First-principles data

PBE+U predicts that Ba2GdInSe5 in Cmc21 has an average volume per atom of 31.0 Å3/atom. Experimentally, Ba2GdInSe5 (Cmc21) has a volume of 29.57 Å³/atom (153 K, diffraction).
BLYP gives Pb$_{2}$CoZnS$_{4}$ in P4/mmm (pressure: 1 GPa) a magnetization M of 0.19 μB per atom.
r²SCAN+D3(BJ) predicts that WVS4 in P-6m2 has an average DOS within approximately ±0.2 eV of the Fermi level of 0.141 states/eV per atom, a spin polarization P close to the Fermi level of -58.53 % and a highest spin moment of any atom of 0.854 Bohr magnetons.
PBEsol gives 2H-SiGe a theoretical bandgap energy of 0.35 eV. Experimentally, Si0.5Ge0.5 (alloy, amorphous) has an optical gap of 1.43 eV (film, hydrogenated a-Si,Ge:H, about 50 at.% Ge, magnetron sputtered, Tauc plot).
SevenNet-l3i5 (machine-learned potential) predicts that ZrTi6N7 in C2/m (-1.5% biaxial strain in the (001) plane) has an average volume per atom of 9.8 Å3/atom.
PBEsol predicts that wurtzite AlP in P63mc (+1% biaxial strain in the (0001) plane) has an average volume per atom of 20.7 Å3/atom.
r2SCAN gives CrCoNi$_{2}$B$_{4}$ in Pm (+1.5% biaxial strain parallel to (001), zero out-of-plane strain) a theoretical bandgap energy of 0.00 eV.
MACE-MPA-0 (machine-learned potential) predicts that WGe in P2$_{1}$3 (in the RuGe lattice) has a largest normal-mode wavenumber at the simulation cell's Brillouin-zone center of 279.7 cm-1.
WC predicts that ZrPd in Pm-3m (in the TiPd lattice) has an average DOS within approximately ±0.2 eV of the Fermi level of 1.040 states/eV per atom and a Fermi-surface average of v$_{F}$ of 5.620 10⁵ m/s.
PBEsol predicts that Co$_{2}$PtCu$_{4}$ in R3m (-2.4% equibiaxial strain in (0001)) has a magnetization M of 0.48 μB per atom.
PET-OMat-S+D3(BJ) (machine-learned potential) predicts that antimony selenobromide (SbSeBr) in Pnma (remark: without LO-TO splitting) has a maximum zone-center phonon frequency (no LO-TO splitting) of 213 cm-1.
PET-MAD-S 1.6 (machine-learned potential) gives rhombohedral perovskite lanthanum aluminum oxide (+2% biaxial strain parallel to (0001), zero out-of-plane strain) a strain energy of 11.66 meV/atom and an average in-plane stress (tensile positive) of 8.280 GPa.